Task: estimate the r2SCAN+rVV10 result for the manganese indium titanium telluride MnInTiTe$_{3}$ [P2$_{1}$/m].
Answer: largest spin moment within a sphere 4.04 μB

Q: What does r2SCAN+U give for the iron vanadium oxide FeV$_{3}$O$_{8}$ [Cm]?
A: The largest spin moment within a sphere is 3.88 μB.

Task: estimate the r2SCAN+U result for Na$_{3}$Cr$_{3}$GeO$_{8}$ [R-3m].
Answer: largest spin moment within a sphere 2.45 μB

Task: estimate the r2SCAN result for the scandium manganese nickel phosphide ScMnNiP$_{2}$ [I-4m2].
Answer: largest spin moment within a sphere 2.68 μB

Task: estimate the r2SCAN result for the magnesium indium chromium sulfide MgInCrS$_{4}$ [Imma].
Answer: largest spin moment within a sphere 2.79 μB and best other order less best altermagnet -27 meV per magnetic atom

Task: estimate the r2SCAN result for Zr$_{2}$Ti$_{2}$In$_{3}$ intermetallic [Cmmm].
Answer: largest spin moment within a sphere 1.12 μB

Task: estimate the r2SCAN result for the strontium europium rhodium oxide Sr$_{3}$EuRhO$_{6}$ [R-3c].
Answer: largest spin moment within a sphere 6.05 μB

Q: What does r2SCAN give for MnPd5Zn2 [I4/mmm]?
A: The largest spin moment within a sphere is 4.27 μB.

Task: estimate the r2SCAN result for MnAu$_{4}$Ga intermetallic [P-1].
Answer: largest spin moment within a sphere 4.22 μB

Task: estimate the r2SCAN result for HfCoRhAl intermetallic [F-43m].
Answer: largest spin moment within a sphere 1.37 μB

Task: estimate the r2SCAN result for Sc$_{8}$Fe$_{2}$Ag intermetallic [Imm2].
Answer: largest spin moment within a sphere 2.36 μB, mean spin splitting in the top 1 eV of filled states 0.023 eV, mean spin splitting in the bottom 1 eV of empty states 0.026 eV, largest spin polarisation of a current 18 % and best other order less best altermagnet -11 meV per magnetic atom

Task: estimate the r2SCAN result for Ca$_{2}$MnAu$_{4}$Ga$_{3}$ intermetallic [P-4m2].
Answer: largest spin moment within a sphere 4.17 μB

Q: What does r2SCAN+U give for CrPaO4 [Pbcn]?
A: The largest spin moment within a sphere is 2.39 μB and the best other order less best altermagnet is -1.8 meV per magnetic atom.

Q: What does r2SCAN give for TiV intermetallic [Pm]?
A: The largest spin moment within a sphere is 2.01 μB.

Q: What does r2SCAN give for LaMgCo intermetallic [Cmcm]?
A: The largest spin moment within a sphere is 1.57 μB.

Task: estimate the r2SCAN result for BaCoIn$_{4}$ intermetallic [Pmma].
Answer: largest spin moment within a sphere 1.08 μB

Q: What does r2SCAN give for the scandium manganese carbide Sc$_{2}$Mn$_{2}$C$_{3}$ [C2/m]?
A: The largest spin moment within a sphere is 1.69 μB.

Task: estimate the r2SCAN+U result for the chromium fluoride CrF$_{3}$ [R-3c].
Answer: largest spin moment within a sphere 2.40 μB, mean spin splitting in the top 1 eV of filled states 0.015 eV, mean spin splitting in the bottom 1 eV of empty states 0.006 eV and best other order less best altermagnet 2.7 meV per magnetic atom
In the lab, it shows an ordered moment of 3 μB (for Cr, 4.2 K).

Q: What does r2SCAN+U give for CoSb$_{2}$O$_{6}$ [P-31m]?
A: The largest spin moment within a sphere is 2.69 μB.
Experiment gives CoSb2O6 (P42/mnm) an ordered moment of 3.3 μB (powder, for Co, neutron diffraction).

Q: What does r2SCAN give for Y$_{2}$CoCu$_{3}$Ga$_{4}$ intermetallic [P-4m2]?
A: The largest spin moment within a sphere is 1.56 μB.

Task: estimate the r2SCAN result for TaCo$_{2}$Cu intermetallic [I4/mmm].
Answer: largest spin moment within a sphere 1.37 μB

Task: estimate the r2SCAN result for V$_{3}$Rh$_{3}$Pd$_{2}$ intermetallic [Immm].
Answer: largest spin moment within a sphere 1.26 μB

Task: estimate the r2SCAN result for the manganese gallium chromium selenide Mn$_{2}$GaCr$_{3}$Se$_{8}$ [R-3m].
Answer: largest spin moment within a sphere 4.22 μB

Task: estimate the r2SCAN result for La$_{3}$CoRu intermetallic [P2$_{1}$/m].
Answer: largest spin moment within a sphere 1.15 μB